MnHfF6 in R-3 | DFT-r2SCAN | largest spin moment on one atom 4.447 μB
Mg$_2$VBr$_6$ in C2/m | TASK | largest spin moment on one atom 2.787 μB
UGeO4 in I41/a | LDA (VWN) | largest spin moment on one atom 1.706 μB
Ti$_5$TaCo$_6$, (010) film, film thickness ~12 Å, {110}-oriented with respect to the parent cubic axes, Ni in place of the outermost Co | DFT-r2SCAN (remark: doubtful) | largest spin moment on one atom 1.369 μB
KMnSbI$_6$(11$\bar{2}$0) slab in P312, 3.8 Å thick film | DFT-PBEsol (remark: doubtful: the result may have an error that comes from the set-up or the analysis) | largest spin moment on one atom 4.293 μB
HfVF$_6$ in Fm$\bar{3}$m | DFT-PBEsol | largest spin moment on one atom 2.314 μB
Fe$_5$Co$_7$ in P3m1 | TASK (remark: doubtful: the result may owe much to the strain of another method's geometry) | largest spin moment on one atom 2.768 μB
GdVO$_4$(001) slab in I4$_1$/a, 11.3 Å thick film | DFT-PBEsol | largest spin moment on one atom 6.876 μB
VO$_2$(100) slab in P$\bar{1}$, 9.2 Å thick film | DFT-r2SCAN | largest spin moment on one atom 1.358 μB
TiVO4 in C2221, (110) surface, 4.6 Å film | WC | largest spin moment on one atom 0.909 μB
VBr2I in Cmcm | HSE06+D3(BJ) | largest spin moment on one atom 1.944 μB
NiPtO$_3$(11$\bar{2}$0) slab in R$\bar{3}$, 7.7 Å thick film | DFT-PBEsol (remark: not the ground state) | largest spin moment on one atom 1.283 μB
KFeSSe in P2 | r²SCAN+rVV10 | largest spin moment on one atom 3.354 μB
VMn$_3$Te$_8$, Ga$_\text{Mn}$ in a sheet, site fraction 1/9 | r²SCAN+rVV10 | largest spin moment on one atom 3.619 μB
Rb11SrK4Zn8Ge8 in Cm | rev-vdW-DF2 (remark: doubtful) | largest spin moment on one atom 0.011 μB
Sr$_2$MgSO$_6$ in Fm$\bar{3}$m, Cu$_\text{Mg}$, site fraction 1/4 | DFT-r2SCAN | largest spin moment on one atom 0.575 μB
CuSeO$_4$ in C2/c | r²SCAN+D4 | largest spin moment on one atom 0.697 μB [experiment: CuSeO4 (Pnma): ordered moment = 0.9 μB (for Cu, 7.2 K)]
NiZnGeO$_4$ in Cmcm | LDA+U (remark: not the ground state) | largest spin moment on one atom 1.744 μB
FeTi2O5 in P-1 | r²SCAN+rVV10 | largest spin moment on one atom 3.602 μB
BaV$_2$CoO$_8$(11$\bar{2}$0) slab in P$\bar{3}$, 7.7 Å thick film | DFT-r2SCAN | largest spin moment on one atom 1.916 μB
Fe$_6$Co$_5$Ni(10$\bar{1}$0) slab in P$\bar{3}$m1, 6.9 Å thick film | DFT-HSE06 (remark: doubtful: the result may have an error that comes from the set-up or the analysis) | largest spin moment on one atom 3.384 μB
NiCuF$_6$(11$\bar{2}$0) slab in R$\bar{3}$, 7.3 Å thick film | r²SCAN+rVV10 (remark: doubtful) | largest spin moment on one atom 2.026 μB
EuC2 in I4/mmm, (100) surface, 3.8 Å film | DFT-HSE06 | largest spin moment on one atom 6.831 μB
CaMnFeSi2 in I-4m2, (100) surface, 3.8 Å film | DFT-r2SCAN | largest spin moment on one atom 3.619 μB
LiVTiSe$_4$ in Cm | HISS | largest spin moment on one atom 1.863 μB
Mg2TiIn3S8 in R-3m | r²SCAN+rVV10 | largest spin moment on one atom 0.845 μB
Mn$_3$WO$_6$ in R$\bar{3}$ | TASK (remark: not the ground state) | largest spin moment on one atom 4.592 μB [experiment: Mn3WO6 (Ni3TeO6-type, R3): ordered moment = 4.4 μB (for Mn, 5 K, neutron powder diffraction)]
Nb$_2$MoSe$_4$Te$_2$ in P3m1 | DFT (LDA) (remark: doubtful: a missing or small moment may come from starting with too little spin, or none) | largest spin moment on one atom 0.000 μB
MnAu3, (0001) film, about 9 Å thick, with Pt for the outermost Au | DFT-PBEsol | largest spin moment on one atom 4.182 μB
CdNiF4 in Cmmm | vdW-DF2 | largest spin moment on one atom 1.698 μB
Rh$_6$CoPt$_2$, (100) film, thickness: approx. 11 Å, indexing: ordered cell, substitution: Ir for outermost Rh | DFT-HSE06 | largest spin moment on one atom 2.477 μB
LaCu$_2$F$_6$(110) slab in C2/m, 3.7 Å thick film | HISS | largest spin moment on one atom 0.436 μB